Compound	Symmetry	System	Method	Remark	Result	lab value
body-centered cubic Ag3PO4	-	-	r2SCAN+rVV10	-	calculated smallest direct band-gap energy E_g,dir 0.68 eV	-
Zr2Co	No. 140	-	BEEF-vdW, with its ensemble's spread	-	ΔH_f -0.24 eV atom⁻¹	formation enthalpy = -79.3 kJ/mol (by direct synthesis calorimetry)
B4 ZnO	-	geometry optimized at the r²SCAN+rVV10 level	r2SCAN meta-GGA	of the electrons alone, at long wavelengths	refraction index 2.09; birefringence Δn 0.0144	refractive index = 2.01 (approximate), size of the birefringence = 0.016 (hexagonal, at 589 nm)
marcasite-type RuP2	-	-	HSE06 hybrid DFT	-	calculated smallest direct band-gap energy E_g,dir 1.81 eV	-
antifluorite Be2C	-	-	revTPSS	-	bulk modulus B_0 200 GPa	-
NbFeSb	No. 216	-	PET-MAD, Reuss's bound at 300 K, on a structure that the potential relaxed and DFT didn't	-	bulk modulus B_0 157 GPa	-
zinc-blende CuCl	No. 216	-	optB88-vdW	-	elastic stiffness constant C33 58.3 GPa; elastic stiffness constant C44 11.0 GPa; elastic stiffness constant C66 11.0 GPa	C44 = 15.35 GPa (sphalerite)
Ba3Gd2P4S16	Pbcn	-	BLYP	-	Gd spin moment 6.89 μB	-
PbB4O7	No. 31	-	r2SCAN meta-GGA	-	cohesion energy 6.38 eV atom⁻¹	-
Ti2InC MAX phase	-	-	r2SCANh	-	volume per atom 14.9 Å^3/atom	-
Co2Al5	No. 194	-	DFT-LDA	-	cell parameter a 7.540 Å; cell length c 7.447 Å	a = 7.656, c = 7.593 Å
K2O2	No. 64	-	r2SCANh	-	ΔH_f -1.16 eV atom⁻¹	formation enthalpy = -494.1 kJ/mol, or -1.28 eV/atom (298.15 K)
scheelite-type CaMoO4	No. 88	-	rev-vdW-DF2	-	ΔH_f -2.71 eV atom⁻¹	formation enthalpy = -369.5 kcal/mol (298 K)
B2 GdRh	-	-	vdW-DF2	-	cell parameter a 3.559 Å	a = 3.44 Å (CsCl type)
alpha-AgGaO2	No. 166	-	PET-OMAD, Reuss's bound at 300 K, on a structure that the potential relaxed and DFT didn't	-	bulk modulus B_0 137 GPa	bulk modulus = 169 GPa (3-layer polytype, powder, synchrotron XRD to 9.7 GPa)
CaTiSiO5	C2/c	-	r2SCAN+rVV10	-	ΔH_f -3.38 eV atom⁻¹	CaTiSiO5 (sphene): formation enthalpy = -2596.6 kJ/mol (298.15 K)
HoRh	Pm-3m	-	revTPSS	4f moments left out	Rh spin moment 0.00 μB	-
tetragonal BiOI	-	-	DFT (PBE)	the highest polar mode's	transverse optical phonon frequency at the Γ point 436 1/cm	-
CdO	Fm-3m	-	r2SCAN+D3	without LO-TO splitting	highest optical phonon frequency at Γ 274 1/cm	highest zone-centre phonon = 262 cm⁻¹ (rocksalt, infrared measurements)
La4FeSb2S10	No. 57	-	r2SCAN+rVV10	-	calculated smallest direct band-gap energy E_g,dir 0.33 eV	-
Fe2CoGa	F-43m	-	DFT (PBEsol)	-	volume per atom 11.2 Å^3/atom	Fe2CoGa (Fm-3m): volume = 11.99 Å³/atom (diffraction)
Bi2ZnB2O7	No. 32	-	LAK	-	bulk modulus B_0 102 GPa	-
Cr3Si	No. 223	-	BLYP	-	bulk modulus B_0 221 GPa	-
TlInP2Se6	No. 2	-	BEEF-vdW	-	calculated energy band gap 1.35 eV	-
Heusler Ru2MnGa	Fm-3m	-	RPBE	-	ΔH_f -0.26 eV atom⁻¹	-
K2SiO3	No. 14	-	B3LYP	it relaxed far from the starting structure	calculated energy band gap 5.56 eV	-
Cr3Ir	Pm-3n	-	AM05	-	volume per atom 12.0 Å^3/atom	volume = 12.71 Å³/atom (diffraction)
AuCl3	No. 14	-	BLYP	it relaxed far from the starting structure	cell parameter a 11.381 Å; b-axis lattice constant 13.270 Å; cell length c 11.865 Å; ∠(a, c) 116.01 °	a = 6.57, b = 11.04, c = 6.44 Å (X-ray cell quoted from Acta Cryst. 11, on the paper's own axes)
α-V2O5	-	-	vdW-DF-cx	-	ΔH_f -2.35 eV atom⁻¹	formation enthalpy = -373 kcal/mol (298 K)
NdB4	No. 127	-	r2SCAN-L	-	ΔH_f -0.60 eV atom⁻¹	formation enthalpy = -266 kJ/mol (give or take 0.016, at 298 K)
TlBiTe2	No. 166	-	r2SCAN, corrected for spin-orbit coupling	-	calculated energy band gap 0.00 eV	-
LBO (LiB3O5)	Pna21	-	DFT (PBE)	-	volume per atom 9.2 Å^3/atom	volume = 9.11 Å³/atom (198 K, diffraction)